Calculations on a (110) film of Sr4RhAg2 (about 13 Å thick (on the ordered crystal's own axes)) with LDA yield an electron work function of 1.86 eV. Calculations on a Cl atom occupying a Se lattice site in Cu2CdSiS2Se2 (Fmm2, orthorhombic) (1/8 substitution) with r²SCAN yield an a of 8.120 angstrom, a lattice parameter b of 7.924 angstrom, a unit cell dimension c of 10.47 angstrom, an average distance from the impurity site to the 4 nearest atoms of 2.888 angstrom and a relative change in volume per atom of 1.862 %. With HSE06, we obtain for BaSnPbTe3 (C2/m, monoclinic) (remark: doubtful: it includes the strain energy of another functional's geometry) an enthalpy of mixing ΔH_mix from the P-3m1 end members BaPb2Te3 and BaSn2Te3 of 1.204 meV atom⁻¹. Calculations on Sn substituting for Ti in TiO2-II (Pbcn) (1 in 8) with HSE06 yield a calculated largest energy gap near the Fermi level of 4.134 eV and a calculated energy gap between occupied and unoccupied states of 4.134 eV. Measurements on TiO2 (Pbcn) find a band gap of 3.18 eV (powder, nanostructure, valence-loss EELS and UV-VIS diffuse reflectance). Calculations on Hf substituting for Zr in Ca4Zr3TaN8 (R-3m) (1 in 6) with PET-OMat-S (machine-learned potential) yield a substitution energy E_sub of -0.25 eV. Calculations on a Hg atom occupying a Ga lattice site in Al3GaSb3As (R3m, rhombohedral) (1/4 substitution) with r²SCAN yield an a of 8.570 angstrom, a unit cell dimension c of 10.53 angstrom, an average distance from the impurity site to the 4 nearest atoms of 2.744 angstrom and a relative change in volume per atom of 0.925 %. With GGA-PBEsol, we obtain for neutral Co on the Fe site in FeCo3Pt4 (I4/mmm, tetragonal) (32-atom simulation cell) a density of electronic states g(E) within roughly 0.4 eV on either side of the Fermi level of 1.087 states/eV per atom, a spin polarization near the Fermi level of -51.17 %, a total spin moment m_s of the cell of 39.26 μ_B and a largest local spin magnetic moment μ_spin of 3.016 μ_B. With r2SCAN+D3(BJ), we obtain for a neutral Li-on-Zn antisite (3-fold site) in LiZnBO3 (P-1) (48-atom cell) a calculated largest energy gap near the Fermi level of 4.455 eV and a calculated energy gap between occupied and unoccupied states of 0.000 eV.